{"compound": "MgZnC", "space_group": "R-3m", "system": "4 + 4 superlattice", "method": "evGW0@PBEsol", "calculated E_g [eV]": 0.9}
{"compound": "InBr (indium bromide)", "space_group": "Fm-3m", "method": "evGW0@r2SCAN", "calculated E_g [eV]": 1.8, "experimental value": "InBr (Cmcm): band gap 2.13 eV (an indirect exciton gap, at 2 K, by wavelength-modulated absorption, on a single crystal)"}
{"compound": "NbVRu4Zn2", "space_group": "P4/mmm", "system": "1 + 1 superlattice", "method": "MS-PBEl", "remark": "doubtful: it includes the strain energy of another functional's geometry", "formation energy [eV/atom]": -0.3}
{"compound": "Fe-Ga compound Fe2Ga", "space_group": "P-3m1", "method": "TASK", "density of states within about 0.4 eV of the Fermi energy [states/eV per atom]": 0.306, "spin polarization near the Fermi level [%]": -2.97, "largest on-site spin moment [μB]": 2.618}
{"compound": "La-Y-Ni-Au compound LaYNi2Au", "space_group": "Pmma", "system": "superlattice with 2/2 periodicity", "method": "PET-OMat-S (machine-learned potential)", "formation energy [eV/atom]": -0.6}
{"compound": "TmPtSb (thulium platinum antimonide)", "space_group": "F-43m", "method": "PBEsol+SOC", "density of states within about 0.4 eV of the Fermi energy [states/eV per atom]": 2.375, "largest on-site spin moment [μB]": 1.346, "maximum absolute local orbital moment [μB]": 2.552}
{"compound": "Ta-Nb-Zn-Tl compound TaNbZn4Tl2", "space_group": "P4/mmm", "system": "superlattice with 1/1 periodicity", "method": "SevenNet-l3i5 (machine-learned potential)", "shear modulus (VRH average) [GPa]": 19.71, "Young's modulus E in the Hill approximation [GPa]": 55.24, "C11 [GPa]": 117.4, "C12 [GPa]": 65.07, "C13 [GPa]": 91.87, "C33 [GPa]": 126.0}
{"compound": "Ba-Ni-Pd-Ga compound BaNiPdGa", "space_group": "P2/m", "system": "superlattice with 1/1 periodicity", "method": "SevenNet-0 (machine-learned potential)", "bulk modulus K [GPa]": 53}
{"compound": "RuSiTe4", "space_group": "Pca2_1", "system": "superlattice with 2/2 periodicity", "method": "PET-OMat-S (machine-learned potential)", "formation energy [eV/atom]": -0.1}
{"compound": "ordered MoAs0.5P0.5", "space_group": "Pmm2", "system": "superlattice with 1/1 periodicity", "method": "DFT (PBEsol)", "formation energy [eV/atom]": -0.5}
{"compound": "Pt-Cu compound PtCu3", "space_group": "I4/mmm", "method": "BLYP", "remark": "doubtful: it includes the strain energy of another functional's geometry", "formation energy [eV/atom]": -0.1, "experimental value": "PtCu3 (Pm-3m): formation enthalpy -43.2 kJ/mol"}
{"compound": "Zr-Rh-Fe compound Zr4RhFe", "space_group": "I422", "method": "DFT (PBEsol)", "volume [A^3/atom]": 19}
{"compound": "rocksalt KBr", "method": "DFT-LDA", "calculated E_g [eV]": 4.0, "experimental value": "band gap 7.5 eV (NaCl structure, approximate value)"}
{"compound": "Sb2S2Te", "system": "sheet, two layers, turned 180°, S over S", "method": "HSE12s", "E_vac − E_CBM [eV]": 4.8}
{"compound": "In3P2As", "space_group": "I-4m2", "method": "HSE06 hybrid DFT", "lattice parameter a [Å]": 4.220, "cell length c [Å]": 17.89, "calculated density [g/cm3]": 5.016, "mean NN distance [Å]": 2.575, "mean In–neighbor distance (4 nearest neighbors) [Å]": 2.584}
{"compound": "Ti2Pd2SiGe", "space_group": "P21/m", "system": "2 + 2 superlattice", "method": "DFT (PBEsol)", "shear modulus (VRH average) [GPa]": 86.46, "Young's modulus E in the Hill approximation [GPa]": 222.8, "largest normal-mode wavenumber at the simulation cell's Brillouin-zone center [1/cm]": 403.3, "Poisson's ratio (Hill)": 0.289, "polycrystalline longitudinal sound velocity [km s⁻¹]": 6.168, "speed of sound (shear waves, polycrystal) [km s⁻¹]": 3.362}
{"compound": "Zr2Cu2SiGeP2", "space_group": "P2_1/m", "system": "superlattice with 2/2 periodicity", "method": "r2SCAN meta-GGA", "density of states within about 0.4 eV of the Fermi energy [states/eV per atom]": 0.172}
{"compound": "Hf-Sn compound Hf2Sn", "space_group": "I4/mmm", "method": "vdW-DF3-opt1", "density of states within about 0.4 eV of the Fermi energy [states/eV per atom]": 0.639}
{"compound": "GaTeSiAs", "system": "ultrathin sheet, bilayer, 180° twist, Te on top of As", "method": "BEEF-vdW", "remark": "doubtful", "E_vac − E_CBM [eV]": 4.8}
{"compound": "Hf-Au-Al compound Hf2AuAl", "space_group": "I4/mmm", "method": "PET-OMat-S (machine-learned potential)", "formation energy [eV/atom]": -0.4}
{"compound": "Pt-Rh-In compound PtRhIn4", "space_group": "P4/mmm", "system": "superlattice with 1/1 periodicity", "method": "HSE06 hybrid DFT", "density of states within about 0.4 eV of the Fermi energy [states/eV per atom]": 0.347}
{"compound": "Rb2Al2BiAsH2", "space_group": "Pm", "system": "1 + 1 superlattice", "method": "WC", "volume [A^3/atom]": 26}
{"compound": "ordered NbAl0.5Ga0.5", "space_group": "I-4m2", "system": "superlattice with 1/1 periodicity", "method": "DFT (PBEsol)", "density of states within about 0.4 eV of the Fermi energy [states/eV per atom]": 0.349}
{"compound": "Y-Ru-Zn compound Y3Ru2Zn", "space_group": "P4/mmm", "method": "SCAN", "remark": "doubtful: the average over energy may be far from the value at the Fermi level itself, and can even change the other way", "density of states within about 0.4 eV of the Fermi energy [states/eV per atom]": 0.600}